Calculated properties

Crystal & Symmetry & System & Method & Result & experiment \\
\hline
Mg3SiO4F2 norbergite & - & - & DFT-r2SCAN & density ρ 3.21 g/cm3; formation energy ΔEcp relative to the most competing phases -5 meV/atom; atomization energy per atom 5.61 eV/atom & density = 3.194 g/cm³ (fluor-norbergite, X-ray density) \\
RbMnCl4 & R-3, no. 148 & transition: Curie & r2SCAN+U+rVV10 fit to orders & MFA Curie temperature from a fit to different magnetic orderings 471 K; θCW (fit to energies of magnetic configurations) 471 K; spin-wave bandwidth (total-energy mapping method) 115 meV; spin-wave stiffness D from energy mapping 262 meV Å² & - \\
PaSiO4 & I41/amd, no. 141 & - & DFT-r2SCAN & atomic volume 13.1 Å3/atom & - \\
Gd6Mg2Zn & I4/mmm, no. 139 & - & DFT-PBE & maximum local magnetic moment 7.27 Bohr magnetons; μ_0M_s 2.03 T; absolute value of the spin polarization at EF 28 %; energy gain of the FM state over the most stable alternative spin configuration 5 meV per magnetic atom & - \\
MgAl2S4 & R3m & - & DFT-HSE06 & computed minimum direct band gap 2.00 eV & MgAl2S4 (Pnma): band gap = 4.14 eV (single crystal, 300 K, optical energy gap) \\
LaCuGa & Pnma, no. 62 & - & r2SCAN+rVV10 & formation energy per atom -0.50 eV/atom & - \\
RbNiFeF6 & Imma & - & DFT-r2SCAN & atomic volume 15.1 Å3/atom & - \\
alpha-BiBO & C2, no. 5 & - & DFT-HSE06 & computed band gap 5.29 eV & band gap = 4.55 eV (single crystal) \\